First-principles data

LiMg₄In [#65] / r2SCAN meta-GGA / net moment: 0.00 μB/atom
Ba₂Mn₂SbAsF₂ [#99] / HSE06 hybrid DFT / calculated band gap: 1.46 eV
SrRh₃As [#99] / DFT (PBE) / volume: 18.7 Å³/atom
SrCaPb₂S₄ [#11] / r2SCAN meta-GGA / energy of formation: -1.55 eV/atom
K₂TlSbO₃ [#8] / r2SCAN meta-GGA / density: 4.45 g/cm³ / energy above competing phases: 80 meV/atom / cohesive energy: 3.52 eV/atom
Li₃Zn₃PTe₃ [#36] / HSE06 hybrid DFT / energy of formation: -0.70 eV/atom
LiY₂Ti₂O₅S₂ [#71] / r2SCAN meta-GGA (remark: the magnetic order is undecided) / net moment: 0.07 μB/atom
SrPtSb [P-6m2] / r²SCAN, for the best-conducting or the mean polarisation (remark: above a zero of ε1 at 0.97 eV that is too damped to count) / energy of the lowest plasmon for the best-conducting or the mean polarisation: 3.32 eV
WSe2 [C2/m] / rev-vdW-DF2 / volume: 21.2 Å³/atom; vs measured: WSe2 (P63/mmc): volume = 20.26 Å³/atom (diffraction)
Li₂HfN₂ [#164], temperature: 300, carriers: holes, doping: 19 / r2SCAN meta-GGA / electronic permittivity, as AMSET was given it: 6.4 / static permittivity, as AMSET was given it: 32.4 / polar phonon's effective energy: 72 meV / longitudinal modulus, as AMSET was given it: 317 GPa
CsAu₃Se₂ [#164] / r²SCAN+rVV10, averaged at 300 K / mean hole mass: 0.59 mₑ
Ag₂TiOF₄ [#62] / r²SCAN+rVV10 with independent particles and HSE06's gap / electronic permittivity by independent particles: 3.53 / Abbe number: 22.7 / spread of the onset of absorption between polarisations: 0.18 eV / absorption coefficient at 589 nm: 0.00 per μm